DFT results

According to r2SCAN, B4P2AsSb in Amm2, No. 38 has an E_f of -0.08 eV atom⁻¹.
At the PBEsol level, In2GaAl2P5 in I-4m2, No. 119 shows an elastic constant C13 of 59.87 GPa, an elastic constant C33 of 113.1 GPa, an elastic constant C44 of 52.29 GPa, a VRH Poisson's ratio of 0.279, an empirically predicted hardness H_V of 6.087 GPa and an aggregate compressional wave velocity V_P of 5.889 km s⁻¹.
At the LDA level, Au2Cu2SnSb in I4mm, No. 107 shows a density of states within about 0.2 eV of the Fermi energy of 0.312 states/eV per atom.
At the HSE06 level, MgWRh2 in P4/mmm, No. 123 shows a V/N of 14.6 Å³/atom.
According to SevenNet-l3i5 (machine-learned potential), BaAg2SiTe3Se in Cm, No. 8 has an E_f of -0.61 eV atom⁻¹.
At the PBEsol level, LuAl2N3 in Imm2, No. 44 shows a static relative permittivity of 10.2.
In experiments on MnSi (P213), the highest zone-centre phonon is 447 cm⁻¹ (single crystal, 288 K, Raman scattering). According to LDA, MnSi in Pm-3m (remark: without LO-TO splitting) has a top zone-centre optical mode of 365 1/cm.
According to HSE06, Sc2SnS in R-3m has a density of states within about 0.2 eV of the Fermi energy of 0.547 states/eV per atom and a Fermi velocity averaged over the Fermi surface of 4.578 10⁵ m/s.
At the HSEsol level, Cd3HgZn2Te3Se3 in Cm shows a CBM effective mass of 0.09 mₑ.
According to PBEsol, MgZn2O3 in Pmm2, No. 25 (remark: without LO-TO splitting) has a top zone-centre optical mode of 595 1/cm.
At the LDA level, NiCuTe in F-43m, No. 216 (pressurized to 15 GPa) shows a density of states within about 0.2 eV of the Fermi energy of 0.409 states/eV per atom and a Fermi velocity averaged over the Fermi surface of 7.344 10⁵ m/s.
At the r2SCAN+SOC level, In4AlN2As3 in R3m shows an E_f of -0.18 eV atom⁻¹.